At the PBE level, double perovskite LiLa₂ReO₆ shows a volume of 13 Å³ per atom. According to r2SCAN+rVV10, RbInSn₂Te₆ (P1, No. 1) has a volume of 39 Å³ per atom. At the r2SCAN level, Cd₂P₂O₇ (C2/m, No. 12) shows a volume of 12 Å³ per atom. Measurements on Cd2P2O7 (P-1) find a volume of 12.12 Å³/atom (292 K, diffraction). According to r2SCAN, MoFe₃Si₆ (P4̄c2, No. 116) has a volume of 13 Å³ per atom. At the HSEsol level, CsRbPb₂I₆ (Fm3̄m, No. 225) shows a volume of 49 Å³ per atom. At the r2SCAN+U+rVV10 level, MnZrO₃ (R3c, No. 161) shows a volume of 12 Å³ per atom. At the r2SCAN+rVV10 level, RbBa₂Br₅ (I4/mcm, No. 140) shows a volume of 35 Å³ per atom. According to r2SCAN+D4, AlNbSe4Br4 (P-1) has a volume of 29 Å³ per atom.